Crystal & Symmetry & Case & Method & Remark & Result & lab value \\
\hline
CaNd$_{2}$ZrN$_{4}$ & Fmm2 & (100) facet & r2SCAN & - & surface formation energy 1.7 J/m^2 & - \\
Ga2GeTe & I-42d & - & PBEsol & - & crystal density 5.37 g/cm^3; energy relative to competing phases -1 meV per atom & - \\
SrSnO3 & R-3 & temperature: 300 & Boltzmann equation in PET-MAD, on a structure that the potential relaxed and DFT didn't & - & κ$_{C}$/(κ$_{P}$ + κ$_{C}$) at 300 K (phonon BTE, ML potential) 4.38 %; 4-phonon scattering normalised by total scattering for heat-transporting modes at 300 K (phonon Boltzmann equation, MLFF) 6.0 %; phonon mean free path at which the normalized cumulative κ$_{L}$ reaches 0.5 (BTE with an MLFF, T = 300 K) 48.7 nm; a-axis lattice thermal conductivity at 300 K (BTE, machine-learned potential) 6.95 W/mK; bb component of the lattice thermal conductivity tensor at 300 K (BTE with MLIP force constants) 6.95 W/mK; lattice thermal conductivity along [001] at 300 K obtained by solving the BTE with MLIP force constants 5.91 W/mK & SrSnO3 (Pnma): thermal conductivity 4.5 W/(m K) (polycrystal, 295 K) \\
multilayer Ti$_{3}$C$_{2}$ MXene & - & - & r2SCAN & - & root-mean-square Fermi speed ⟨v_F²⟩^(1/2) 3.73 10⁵ m/s; plasma frequency along the a axis 3.15 eV; b-axis plasma frequency 3.15 eV; plasma frequency along the c axis 2.04 eV & - \\
LiTi$_{3}$O$_{6}$ & C2/m & (20-3) facet & r2SCAN & - & surface formation energy 0.8 J/m^2 & - \\
CoCu$_{3}$Al$_{4}$ & P4/mmm & - & r2SCAN & the magnetic order is undecided & largest atomic magnetic moment 0.88 μB; volume magnetization μ$_{0M}$ 0.00 T; magnitude of the spin polarisation P at the Fermi energy 0.00 %; energetic preference for ferromagnetism over the lowest-lying alternative ordering -7 meV per magnetic atom & - \\
Y$_{4}$SiSe$_{3}$ & I4/mmm & - & G0W0 from r2SCAN & - & G0W0 electron lifetime at 2 eV 5.7 fs; G0W0 electron inelastic mean free path at 2 eV 2.9 nm; G0W0 electron inelastic mean free path at 5 eV 0.9 nm; inelastic lifetime τ of 2 eV holes in the G0W0 approximation 8.3 fs; inelastic mean free path (IMFP) of 2 eV holes from G₀W₀ 2.3 nm & - \\
BaBi$_{2}$O$_{6}$ & P-31m & - & Boltzmann equation in r2SCAN & - & wave-like tunneling fraction of the lattice thermal conductivity at 300 K from the Boltzmann transport equation with r2SCAN 3.36 %; lattice thermal conductivity anisotropy ratio κ$_{max}$/κ$_{min}$ at 300 K (BTE, r2SCAN) 1.89; lattice thermal conductivity along the least conductive direction at 300 K (r2SCAN) 2.61 W/mK; r2SCAN Boltzmann-equation mean phonon linewidth relative to frequency at 300 K 1.48 %; κ$_{l}$,avg (300 K, phonon BTE, r2SCAN) 4.17 W/mK & - \\